Within HSE06, UCo2Ni2In (Imm2) is found to have a density of states within about 0.4 eV of the Fermi level of 0.491 states/eV per atom.
hexagonal vanadium disilicide (uniaxial strain ∥ [0001]: +2%) was studied in PBEsol, where its calculated band gap equals 0.00 eV. In experiments on unstrained VSi2 (P6222), the band gap is 0 eV (a metal, no gap).
Within LDA, CdC2N2S2 (C2/c) is found to have a mean electron mass of 1.30 m_e.
Na2ThSb2 (P-3m1) (applied [1-100]–[11-20] shear of +0.75%) was studied in r²SCAN+SOC (remark: doubtful), where its hole mass (harmonic mean over directions) equals 0.390 m_e.
Within LDA, BaCaMnO4 (Fmm2) is found to have a net moment of 0.00 μB/atom.
NiSbO4 (I4_1md) was studied in r2SCAN, where its volume equals 10.5 Å³/atom.
Within HSE06, RbKHgTe (F-43m) is found to have a lowest optical phonon at the zone centre (negative if imaginary) of 36.11 cm⁻¹.
Sc3YN2 (P6_3/mmc) (P = 6 GPa) was studied in MVS, where its density of states within about 0.4 eV of the Fermi level equals 0.663 states/eV per atom.
germanium disulfide (I-42d) (ε_biax = +1% in the (100) plane) was studied in PBEsol, where its volume equals 23.7 Å³/atom. Experiment gives unstrained GeS2 (I-42d) a volume of 22.88 Å³/atom (diffraction).
Y3Cr5O12 (Ia-3d) was studied in rev-vdW-DF2+U, where its largest spin moment on one atom equals 2.943 μB.
Hg2TeS (P4/mmm) was studied in r2SCAN, where its calculated band gap equals 0.00 eV.
Within PBE0-1/3, NaBe2Zn2P3 (R3m) (ordering with R3m symmetry, 50% of pairs unlike) is found to have a calculated band gap of 2.08 eV.
Within HSE06@PBE, cubic sodium selenoantimonate (I-43m) (P = 1.5 GPa) is found to have a calculated band gap of 1.69 eV.
Within N12, LiNbPtZn (F-43m) is found to have a volume of 14.3 Å³/atom.
YHfPt6 (Amm2) was studied in PBEsol, where its volume equals 16.2 Å³/atom.
Within r²SCAN+rVV10, Sr2Al2O5 (Immm) (remark: doubtful: it includes the strain energy of another functional's geometry) is found to have an energy of formation of -2.96 eV/atom.
Within r²SCAN+rVV10, Y8Fe2InGa5 (I4/mmm) (at the lattice parameters of Sc8Fe2InGa5) is found to have a density of states within about 0.4 eV of the Fermi level of 0.414 states/eV per atom.
Ca2MgPt4Ge3 (P-4m2) (ε_biax = -2% in the (110) plane) was studied in PBEsol, where its density of states within about 0.2 eV of the Fermi level equals 0.499 states/eV per atom and its mean in-plane stress, positive in tension equals -0.528 GPa.
ZrGe2 (P6222) was studied in LDA, where its density of states within about 0.2 eV of the Fermi level equals 0.420 states/eV per atom.
TaZr4W5 (P4/mmm) was studied in r2SCAN, where its bulk modulus equals 179 GPa.
Within r2SCAN, Cu2HgSiSe4 (I-42m) is found to have a calculated smallest direct gap of 0.225 eV.
Within PBE0, Pb3Zn2S2Te3 (Imm2) is found to have a calculated smallest direct gap of 1.632 eV.
Within PBEsol, RbAlBiH (R3m) (remark: without LO-TO splitting) is found to have a top optical phonon of 1531 cm-1.
Within r²SCAN+rVV10, MnNiAl2 (P4/mmm) is found to have a density of states within about 0.2 eV of the Fermi level of 0.464 states/eV per atom, a mean Fermi velocity of 4.512 10⁵ m/s, a spin polarisation near the Fermi level of 8.65 % and a largest spin moment on one atom of 3.005 μB.
Within r2SCAN, scandium disilicide (Fm-3m) is found to have a volume of 20.1 Å³/atom. In experiments on ScSi2 (P6/mmm), the volume is 14.97 Å³/atom (diffraction).
LaNi4Ge (Cmmm) was studied in PBEsol, where its energy of formation equals -0.48 eV/atom.
AuTaF6 (P42/mcm) was studied in HSE06 (remark: doubtful: the cell is unstable against strain in DFT), where its elastic constant C11 equals 39.93 GPa, its elastic constant C12 equals 26.01 GPa, its elastic constant C13 equals 22.40 GPa, its elastic constant C33 equals 38.22 GPa and its elastic constant C44 equals -2.79 GPa.
Sc4Ag2CuAl (R-3m) was studied in MS-PBEl (remark: doubtful: it includes the strain energy of another functional's geometry), where its energy of formation equals -0.36 eV/atom.
Within r²SCAN+SOC, AlGa2 (I4/mmm) is found to have an energy of formation of 0.11 eV/atom.
Within r2SCAN, ordered Mg0.8Zn0.2Te (R-3m) is found to have a calculated band gap of 0.17 eV.
Mn3FePt4 (P4/mmm) was studied in PET-OMat-S (machine-learned potential) (remark: not the ground state), where its shear modulus (Hill average) equals 74.50 GPa, its Young's modulus (Hill average) equals 194.2 GPa, its elastic constant C11 equals 271.5 GPa, its elastic constant C12 equals 85.95 GPa, its elastic constant C13 equals 132.0 GPa and its elastic constant C33 equals 241.6 GPa.
B-type yttrium oxide was studied in PBEsol, where its volume equals 13.5 Å³/atom. In experiments on Y2O3 (Ia-3), the volume is 15.07 Å³/atom (298 K, diffraction).